Simulation summary

Formula	Symmetry	Theory	Remark	Formation energy [eV per atom]	lab value
Lu4PdCd	F-43m	SevenNet-0 (machine-learned potential)	-	-0.48	-
monoclinic InAlGa2O6	Cm, #8	r²SCAN	-	-2.23	-
La2AuZn	P4/mmm	PET-OMat-S (machine-learned potential)	-	-0.56	-
Ag3PS4	I-42m	GGA-PBEsol	doubtful: it includes the strain energy of another functional's geometry	-0.17	-
gamma-TiAl	P4/mmm	PET-OMat-S (machine-learned potential)	-	-0.41	formation enthalpy = -72.7 kJ/mol
hexagonal ThAu2	P6/mmm, #191	r2SCAN+rVV10	-	-0.77	-
orthorhombic Zr3Zn	Pmm2, #25	revTPSS	doubtful: it includes the strain energy of another functional's geometry	-0.02	-
SrAl2ZrO6	P4/mmm	SCAN	doubtful: it includes the strain energy of another functional's geometry	-3.33	-
NiAs-type titanium(II) sulfide	-	PET-OMat-S (machine-learned potential)	-	-1.45	formation enthalpy = -65 kcal/mol (298 K)
Ge2ZrTiO6	Pmm2	SevenNet-0 (machine-learned potential)	-	-2.23	-
cubic perovskite rubidium germanium iodide	-	RPBE	-	-0.94	-
trigonal GaTaCGe	P3m1, #156	MACE-MPA-0 (machine-learned potential)	-	0.20	-